[DFT (PBEsol)] TiIrSi2 (Pmc21, #26): formation energy per atom = -0.6 eV/atom
[DFT (r2SCAN)] ZrMoO2 (P-6) (remark: doubtful: it includes the strain energy of another functional's geometry): formation energy per atom = -1.8 eV/atom
[DFT (LDA)] BaPt2S3 (P41212): calculated smallest valence-to-conduction band gap at the same k-point = 1.147 eV
[r2SCAN+D4] Bi2Sb2S3Te3 (Cm), +1.5% uniaxial strain along [010] (remark: doubtful: the gap is so narrow that the bands may be crossed or inverted): calculated bandgap energy = 0.1 eV
[DFT (PBE)] rutile stannic oxide: calculated smallest valence-to-conduction band gap at the same k-point = 0.631 eV [observed: band gap = 3.6 eV (300 K, optical)]
[DFT (PBEsol)] LiCd (Fd-3m, #227), on the lattice of LiAl: lowest zone-center optical phonon frequency (negative if imaginary) = 156.6 cm⁻¹
[optB86b-vdW] 1T-HfSe2 (P-3m1) (remark: without LO-TO splitting): highest-frequency Γ mode without LO–TO splitting = 216 cm⁻¹
[PET-OMat-S+D3(BJ) (machine-learned potential)] Be2SbI (P3m1, #156): cell volume per atom = 24 Å^3/atom
[PET-OMAD-S (machine-learned potential)] Ti2ZrSe6, nanosheet: formation energy per atom = -1.2 eV/atom
[PET-OMAD-S (machine-learned potential)] Cd2ZnS2Se (I-4m2, #119): formation energy per atom = -0.7 eV/atom
[DFT (r2SCAN)] hcp Mg (P63/mmc), at 1.5 GPa: cell volume per atom = 22 Å^3/atom [observed: Mg (P63/mmc) at ambient pressure: volume = 23.24 Å³/atom (diffraction)]
[DFT (PBEsol)] HfAl (P-6m2, #187), +2% uniaxial strain along [1-100]: length of lattice vector a = 3.062 Å, unit cell dimension c = 4.802 Å, mass per unit volume = 8.881 g/cm^3, ⟨dNN⟩ = 2.967 Å, shortest Hf–neighbor distance in the first coordination shell = 2.967 Å, largest Hf–ligand distance in the first coordination shell = 3.062 Å [observed: unstrained HfAl (Bf type, Cmcm): density = 9.07 g/cm³ (powder, X-ray density from cell)]
[DFT (PBE)] TlInP2 (R3m): cell volume per atom = 27 Å^3/atom
[DFT (PBE)] TiSiC2 (P3m1, #156): formation energy per atom = -0.2 eV/atom
[AM05] Y2InGaO6 (R3, #146): electron effective mass = 0.35 m_e
[DFT (PBE)] CuFeCl4, nanosheet, +1% biaxial strain in its plane: work function φ = 6.3 eV
[DFT (PBEsol)] Ba3SrTa2O9 (P-3m1, #164), +1% biaxial strain in the (11-20) plane: length of lattice vector a = 5.977 Å, unit cell dimension c = 7.651 Å, mass per unit volume = 7.113 g/cm^3, ⟨dNN⟩ = 2.179 Å, shortest Ba–neighbor distance in the first coordination shell = 2.872 Å, largest Ba–ligand distance in the first coordination shell = 3.008 Å [observed: unstrained Ba3SrTa2O9 (P-3m1): a = 5.95, c = 7.47 Å (powder)]
[PET-MAD-S 1.6 (machine-learned potential)] zincblende indium(III) nitride, +1% biaxial strain in the (111) plane (remark: without LO-TO splitting): highest-frequency Γ mode without LO–TO splitting = 453 cm⁻¹ [observed: InN (F-43m): highest zone-centre phonon = 457 cm⁻¹ (film, Raman scattering)]
[SevenNet-l3i5+D3(BJ) (machine-learned potential)] InGaS3 (R3c, #161), +3% biaxial strain in the (0001) plane: cell volume per atom = 21 Å^3/atom
[DFT (PBEsol)] ZrTi3Si4 (Pmc21), Pmc21 order with 40% unlike pairs: cell volume per atom = 15 Å^3/atom
[DFT (PBEsol)] PtPdSi2 (Pmn21, #31), +1% uniaxial strain along [100]: length of lattice vector a = 3.595 Å, b lattice parameter = 5.525 Å, unit cell dimension c = 5.941 Å, mass per unit volume = 10.07 g/cm^3, ⟨dNN⟩ = 2.422 Å, shortest Pt–neighbor distance in the first coordination shell = 2.431 Å
[r2SCAN+D3(BJ)] zincblende gallium(III) nitride (F-43m, #216), +0.75% uniaxial strain along [111]: cell volume per atom = 12 Å^3/atom [observed: unstrained GaN (P63mc): volume = 11.52 Å³/atom (diffraction)]
[GW (G0W0 from PBE)] In2SeS (R3m, #160): calculated bandgap energy = 1.2 eV
[DFT (PBEsol)] HfMo2N3 (P-6m2, #187), +1.2% biaxial strain in the (0001) plane: cell volume per atom = 11 Å^3/atom
[DFT (PBE)] Ti2AuCuSi4 (P-4m2, #115), at 15 GPa: average DOS within approximately ±0.2 eV of the Fermi level = 0.433 states/eV per atom
[PET-MAD-S 1.6 (machine-learned potential)] K2ZrWO6 (P4/mmm, #123), -2.4% biaxial strain in the (100) plane: strain energy = 18.63 meV atom⁻¹, mean in-plane stress (negative in compression) = -9.898 GPa
[DFT (r2SCAN)] Pb2CuZnO4 (P4/mmm, #123): cell volume per atom = 16 Å^3/atom
[DFT (r2SCAN)] Mg4ZrSnO8 (P2/m, #10), +1.5% biaxial strain in the (001) plane: electron effective mass = 0.43 m_e
[DFT (PBEsol)] BaHfZn2 (P4/mmm, #123), -1% uniaxial strain along [110] (remark: without LO-TO splitting): highest-frequency Γ mode without LO–TO splitting = 151 cm⁻¹
[DFT (PBEsol)] rocksalt thallium(I) bromide: mass per unit volume = 6.699 g/cm^3, ⟨dNN⟩ = 3.278 Å, length of lattice vector a = 6.557 Å, Br-site bond length averaged over the 6 nearest neighbours = 3.278 Å [observed: TlBr (Fm-3m): a = 6.56 Å (film); TlBr (Pm-3m): density = 7.45 g/cm³ (298 K)]
[DFT (PBEsol)] InSc2BN4 (Cm), +1.5% biaxial strain in the (010) plane: cell volume per atom = 12 Å^3/atom
[DFT (PBEsol)] Y3AlO6 (R3): calculated bandgap energy = 4.6 eV